orthorhombic CdCa2O3 (Immm, no. 71) was studied in DFT-r2SCAN, where its cell volume per atom equals 13.6 Å3/atom.

Within LDA (VWN), tetragonal FeMn2Ti3 (P4/mmm, no. 123) (ε_biax = +1.5% in the (001) plane) is found to have a net magnetic moment μ of 0.00 Bohr magnetons per atom.

orthorhombic InSc2N3 (Pmmm, no. 47) was studied in DFT-PBEsol, where its lowest zone-centre optic mode frequency (negative when imaginary) equals 108.5 cm^-1, its mean phonon thermal conductivity κ_ph at a temperature of 300 K equals 12.88 W/(m K) and its lattice thermal conductivity (κ_xx + κ_yy + κ_zz)/3 at 300 K with one isotope per element equals 12.89 W/(m K).

tetragonal Sn3Ti4Y4Ge (I4mm, no. 107) was studied in HSE03 (remark: doubtful), where its cell volume per atom equals 23.3 Å3/atom.

Within r2SCAN+D3(BJ)-ATM, rhombohedral CuCs5As2 (R-3m, no. 166) is found to have an ε_s of 15.3.

InScAl3N5 (R3m) was studied in DFT-r2SCAN, where its effective mass of electrons equals 0.33 m₀.

Within DFT-PBEsol, SrPtSeO6 (P312) is found to have a harmonic average of the effective mass of holes over crystal directions of 3.141 m₀, a G_VRH of 50.50 GPa, a modulus of elasticity (Hill average) of 131.9 GPa, an elastic constant C11 of 242.0 GPa and an elastic constant C12 of 124.6 GPa.

Experiment gives Si3N4 (beta, P63/m) a highest zone-centre phonon of 1045 cm⁻¹ (ceramic, 300 K, micro-Raman). Within DFT-PBEsol, cubic Si3N4 (remark: without LO-TO splitting) is found to have a top zone-centre optical mode of 954 cm^-1.

orthorhombic InCdRh (Imma, no. 74) was studied in DFT-HSE06, where its enthalpy of formation equals -0.44 eV per atom.

Within MACE-MPA-0 (machine-learned potential), tetragonal Mo3Ta5 (P4/mmm, no. 123) is found to have a cell volume per atom of 17.2 Å3/atom.

Within DD-r2SCANH, VInO4-III is found to have a calculated energy gap of 5.88 eV.

CdHgS2 (I-42d) was studied in DFT-PBEsol (remark: without LO-TO splitting), where its top zone-centre optical mode equals 284 cm^-1.

monoclinic Tl2Li2STe3 (C2, no. 5) was studied in GW (G0W0@r2SCAN), where its calculated minimum direct band gap equals 1.535 eV.

Within DFT-HSE06, rhombohedral AuCo3Ca2 (R-3m, no. 166) (remark: without LO-TO splitting) is found to have a top zone-centre optical mode of 240 cm^-1.

Within r2SCAN+D3(BJ), Ta5WLi4 (Cmmm) is found to have a density of states N(E) averaged over approximately E_F ± 0.4 eV of 0.659 states/eV per atom and a mixing energy relative to Ta3Li2 and W3Li2 in the I4/mmm structure of -45.81 meV atom⁻¹.

tetragonal AgNi3Co2 (P4/mmm, no. 123) ((001) in-plane biaxial strain of +1.5%, no out-of-plane cell relaxation) was studied in MGGAC, where its net magnetic moment μ equals 0.97 Bohr magnetons per atom.

tetragonal ZnCs2O2 (I4/mmm, no. 139) was studied in DFT-PBEsol (remark: without LO-TO splitting), where its top zone-centre optical mode equals 753 cm^-1.

cubic antiperovskite AlLa3N was studied in v2-sregTM, where its calculated energy gap equals 0.00 eV.

Within r2SCAN+SOC, monoclinic CdAu2SiS3Te (Cm, no. 8) is found to have an enthalpy of formation of -0.32 eV per atom.

Within DFT-r2SCAN, tetragonal Al2ZnTa (I4/mmm, no. 139) is found to have a density of states N(E) averaged over approximately E_F ± 0.2 eV of 0.371 states/eV per atom, a mean Fermi velocity ⟨v_F⟩ of 5.211 10⁵ m/s, a ħω_p (directional average) of 4.281 eV, a bare in-plane plasma frequency ω_p,ab of 4.426 eV, a Drude plasma energy ħω_p along the c axis of 3.973 eV and a mean ρ_0 × λ over crystal directions of 15.13 10⁻¹⁶ Ω m².

Within EAM (force field), monoclinic Pd2NiTi2 (Cm, no. 8) is found to have a θ_D^el of 273.4 K.

ZrNb2CN2 (I4mm) was studied in PET-MAD-S 1.6 (machine-learned potential), where its elastic constant C44 equals 103.0 GPa, its ν_VRH equals 0.261, its longitudinal wave velocity of the polycrystalline aggregate equals 7.483 km/s, its transverse acoustic velocity v_T in polycrystalline form equals 4.256 km/s and its θ_D^el equals 623.0 K.

tetragonal AlPdCaSi2 (I-4m2, no. 119) was studied in DFT-HSE06, where its lowest zone-centre optic mode frequency (negative when imaginary) equals 91.75 cm^-1.

Within TASK, tetragonal HgNaCsTe2 (I-4m2, no. 119) is found to have a harmonic average of the effective mass of holes over crystal directions of 0.460 m₀.

cubic AlLiIrZr (F-43m, no. 216) (constrained to the ZrIrCuAl lattice) was studied in DFT-PBEsol, where its calculated energy gap equals 0.00 eV.

RaCaSe2 (R-3m) was studied in rSCAN, where its cell volume per atom equals 32.7 Å3/atom.

Within optB88-vdW, trigonal Zn2Au2CaBa (P-3m1, no. 164) is found to have a lowest zone-centre optic mode frequency (negative when imaginary) of 60.37 cm^-1.

Within DFT-r2SCAN, rhombohedral CuAgBa2 (R3m, no. 160) is found to have an a of 4.637 Å, a unit cell dimension c of 25.12 Å, a density of 4.749 g/cm3 and a mean distance to the closest neighbouring atom of 3.042 Å.

La6Te4SO (C2/m) (at 2 GPa) was studied in DFT-HSE06, where its density of states N(E) averaged over approximately E_F ± 0.4 eV equals 0.434 states/eV per atom.

monoclinic ordered InP0.4As0.6 (C2, no. 5) was studied in GFN1-xTB (tight binding), where its lowest zone-centre optic mode frequency (negative when imaginary) equals 44.58 cm^-1.

Within r2SCAN+D3(BJ), monoclinic Y6P3TeSe2 (C2/m, no. 12) is found to have an enthalpy of formation of -2.01 eV per atom.

Within PET-MAD-S 1.6 (machine-learned potential), Zr3MoIr2 (Cmmm) is found to have a cell volume per atom of 18.1 Å3/atom.